{"compound": "Y2TeSe2 (011)", "space_group": "Immm", "method": "r²SCAN+rVV10", "E_vac − E_VBM [eV]": 5.8}
{"compound": "BaGa12O19", "space_group": "P63mc", "system": "(10-10) surface", "method": "r2SCAN", "E_vac − E_VBM [eV]": 4.9}
{"compound": "HfGeTe4 (010)", "space_group": "Cmc2_1", "method": "r²SCAN+rVV10", "E_vac − E_VBM [eV]": 4.8}
{"compound": "β-potassium bismuth sulfide (10-14)", "method": "r²SCAN+rVV10", "E_vac − E_VBM [eV]": 4.8}
{"compound": "BiAsTe3", "space_group": "P21/m", "system": "(10-1) surface", "method": "r²SCAN+rVV10", "E_vac − E_VBM [eV]": 5.2}
{"compound": "pyrochlore Y2Mn2O7 (211)", "method": "r²SCAN+rVV10", "E_vac − E_VBM [eV]": 5.1}
{"compound": "orthorhombic barium orthosilicate (001)", "method": "r2SCAN", "E_vac − E_VBM [eV]": 3.9}
{"compound": "NaNbN2 (10-14)", "space_group": "R-3m", "method": "r2SCAN", "E_vac − E_VBM [eV]": 4.2}
{"compound": "beta-NaFeO2-type zinc germanium nitride (100)", "method": "r2SCAN", "E_vac − E_VBM [eV]": 5.6}
{"compound": "holmium pyrogermanate (Ho2Ge2O7)", "space_group": "Fd-3m", "system": "(110) surface plane", "method": "r2SCAN", "remark": "4f levels left out", "E_vac − E_VBM [eV]": 6.1}
{"compound": "Bi4P2Te3 (0001)", "space_group": "P-3m1", "method": "r²SCAN+rVV10", "E_vac − E_VBM [eV]": 5.3}
{"compound": "Sr3Sb2O8", "space_group": "R-3m", "system": "(11-23) surface", "method": "r2SCAN", "E_vac − E_VBM [eV]": 6.2}
{"compound": "palladium sulfite (PdSO3)", "space_group": "P2_1/m", "system": "(100) surface plane", "method": "r²SCAN+rVV10", "E_vac − E_VBM [eV]": 7.1}
{"compound": "KZnScS3 (010)", "space_group": "Cmcm", "method": "r2SCAN", "E_vac − E_VBM [eV]": 3.2}
{"compound": "Hg(C5H3N6)2·2H2O (001)", "space_group": "P2_1/c", "method": "r²SCAN+rVV10", "E_vac − E_VBM [eV]": 6.4}
{"compound": "ZnGeTeO6 (11-24)", "space_group": "P-31c", "method": "r2SCAN", "E_vac − E_VBM [eV]": 6.8}
{"compound": "TbMnO3", "space_group": "P63cm", "system": "(11-20) surface", "method": "r2SCAN", "remark": "4f levels left out", "E_vac − E_VBM [eV]": 5.0}
{"compound": "Ba5Bi2O2 (112)", "space_group": "P4/mmm", "method": "r2SCAN", "E_vac − E_VBM [eV]": 3.0}
{"compound": "TaAsO4 (010)", "space_group": "Pnna", "method": "r2SCAN", "E_vac − E_VBM [eV]": 7.0}
{"compound": "AgZnGaTe3", "space_group": "C2221", "system": "(101) surface", "method": "r²SCAN+rVV10", "E_vac − E_VBM [eV]": 5.4}
{"compound": "BaBi2O4 (100)", "space_group": "C2/m", "method": "r2SCAN", "E_vac − E_VBM [eV]": 5.0}
{"compound": "spinel Cu2GeO4 (110)", "space_group": "I4_1/amd", "method": "r2SCAN", "E_vac − E_VBM [eV]": 6.9}
{"compound": "Ba4H6O", "space_group": "P63mc", "system": "(10-10) surface", "method": "r2SCAN", "E_vac − E_VBM [eV]": 4.4}
{"compound": "Ag2BeSiS4 (010)", "space_group": "Pc", "method": "r2SCAN", "E_vac − E_VBM [eV]": 6.2}
{"compound": "Hg2MoO3(SeO3)", "space_group": "Pbcm", "system": "(100) surface plane", "method": "r2SCAN", "E_vac − E_VBM [eV]": 6.7}
{"compound": "Bi2GeTe4", "space_group": "R-3m", "system": "(0001) surface", "method": "r²SCAN+rVV10", "E_vac − E_VBM [eV]": 5.4}
{"compound": "RbLaSe4 (001)", "space_group": "P4/nbm", "method": "r²SCAN+rVV10", "E_vac − E_VBM [eV]": 1.7}
{"compound": "Li4NpO5", "space_group": "I4/m", "system": "(110) surface", "method": "r2SCAN", "E_vac − E_VBM [eV]": 5.0}
{"compound": "RbCu2TaTe4", "space_group": "Ama2", "system": "(010) surface", "method": "r2SCAN", "E_vac − E_VBM [eV]": 4.1}
{"compound": "SrMg2N2 (10-11)", "space_group": "P-3m1", "method": "r²SCAN+rVV10", "E_vac − E_VBM [eV]": 3.1}
{"compound": "BaAl2Sb2O7 (0001)", "space_group": "R32", "method": "r2SCAN", "E_vac − E_VBM [eV]": 4.8}
{"compound": "α-GeSe", "space_group": "Pnma", "system": "(100) surface", "method": "r²SCAN+D4", "E_vac − E_VBM [eV]": 5.0, "measured": "ionisation energy = 5.12 eV (orthorhombic layered, (100) face, UPS)"}